Simulation summary

Within DFT-r2SCAN, LiGaTeS (space group I2₁2₁2₁, #24) is found to have a cell volume per atom of 24.5 Å3/atom.

ZrTaO₃(BO₃) (space group R3, #146) was studied in r2SCAN+rVV10, where its cell volume per atom equals 11.2 Å3/atom.

Within r2SCAN+rVV10, La2ThBe3Si3 (space group I41md) is found to have a cell volume per atom of 19.9 Å3/atom.

Within DFT-r2SCAN, ScNbSnB₂ (space group Amm2, #38) is found to have a cell volume per atom of 14.7 Å3/atom.

Within DFT-r2SCAN, AgPb2Hg2O6 (space group C2/m) is found to have a cell volume per atom of 18.5 Å3/atom.

Within r2SCAN+rVV10, YInSe (space group P4/nmm, #129) is found to have a cell volume per atom of 25.2 Å3/atom.

NaTaO₂ (space group P6̄m2, #187) was studied in DFT-r2SCAN, where its cell volume per atom equals 10.9 Å3/atom.

rhodium ditelluride (space group Pnma, #62) was studied in DFT-r2SCAN, where its cell volume per atom equals 24.3 Å3/atom. In experiments on RhTe2 (Pa-3), the volume is 22.27 Å³/atom (diffraction).